MgPbSSe (space group R3m), pressure: 6 GPa by GW (G0W0@PBE) -> theoretical energy band gap 2.2 eV
GaN by GW (G0W0@PBE) -> theoretical energy band gap 3.1 eV; vs measured: band gap = 3.4 eV (hexagonal)
TiAl2 (space group Cmmm), +3.6% shear strain between [010] and [100] by SCAN -> theoretical energy band gap 0.0 eV
AlIn3N4 (space group P-43m) by HSE -> theoretical energy band gap 1.5 eV
KLiNb2O6 (space group C2) by r²SCAN -> theoretical energy band gap 4.0 eV
AlN5Sc4 (space group I4/mmm), -1% uniaxial deformation along [100] by GGA-PBE (remark: doubtful: the gap is so narrow that the bands may be crossed or inverted) -> theoretical energy band gap 0.1 eV
S2YZr (space group R-3m), pressure: 12 GPa by LDA -> theoretical energy band gap 0.0 eV
cubic HfO3Pb (space group Pm-3m), pressure: 6 GPa by LDA (VWN) -> theoretical energy band gap 2.4 eV; vs measured: HfO3Pb (perovskite, Pbam) at ambient pressure: band gap = 3.4 eV (optical measurement)
SSeSr (space group Cc) by r²SCAN -> theoretical energy band gap 1.3 eV
antifluorite Mg2Sn (space group Fm-3m), pressure: 2 GPa by WC -> theoretical energy band gap 0.0 eV; vs measured: Mg2Sn (Fm-3m) at ambient pressure: band gap = 0.33 eV (0 K, indirect)
AlBAs2 (space group P-4m2) by GW (G0W0@PBE) -> theoretical energy band gap 1.3 eV
Fe3Mo3Sn2 (space group R-3m) by LAK -> theoretical energy band gap 0.0 eV
Al5As3GaP3 (space group P3m1), +1% (0001) biaxial strain by PBE0@PBE -> theoretical energy band gap 2.7 eV
GeO6Sr2Zr (space group Fm-3m) by LDA -> theoretical energy band gap 3.8 eV
AlB7N8 (space group Cm) by HSE06@PBE -> theoretical energy band gap 3.3 eV
Cl2CuLi (space group P4/mmm) by GGA-PBEsol -> theoretical energy band gap 1.4 eV
FeMn (space group Pm-3m) by GGA-PBE -> theoretical energy band gap 0.0 eV
AlN, pressure: 6 GPa by GGA-PBEsol -> theoretical energy band gap 4.2 eV; vs measured: AlN (P63mc) at ambient pressure: band gap = 6.3 eV (direct)
MgSSeZn (space group P3m1) by LDA -> theoretical energy band gap 2.0 eV
Si11Sn (space group Cm), pressure: 8 GPa by BLYP (remark: doubtful: the gap is so narrow that the bands may be crossed or inverted) -> theoretical energy band gap 0.1 eV
Si3Sn2 (space group Imm2), cell parameters taken from Ge2Si3 by LDA -> theoretical energy band gap 0.0 eV
Al2AsInSb2 (space group Cm) by GGA-PBE -> theoretical energy band gap 0.4 eV
NbO4V (space group P-4m2) by SCAN -> theoretical energy band gap 0.0 eV
Al7N8Y (space group P4/mmm) by GGA-PBEsol -> theoretical energy band gap 0.3 eV
SnGeSi4 (space group Imm2), +1% biaxial strain in the (001) plane by HSE06@PBE -> theoretical energy band gap 0.8 eV
Li2NbBiO6 (space group R-3) by r²SCAN -> theoretical energy band gap 1.7 eV
As2Bi2GeI2 (space group R-3m) by vdW-DF-cx -> theoretical energy band gap 0.2 eV
Cl3CsGe (space group Pm-3m), cell parameters taken from CsGeBr3 by HSE06@PBE -> theoretical energy band gap 2.2 eV
BiMg (space group P-6m2) by RPBE -> theoretical energy band gap 0.0 eV
CsPbBr3 (space group Amm2) by GGA-PBEsol -> theoretical energy band gap 1.3 eV
Ag2AlMg (space group Fm-3m) by PBE+D3(BJ) -> theoretical energy band gap 0.0 eV
W3MoO12 (space group Cm), -1.2% uniaxial strain along [100] by HSE06@PBE -> theoretical energy band gap 2.7 eV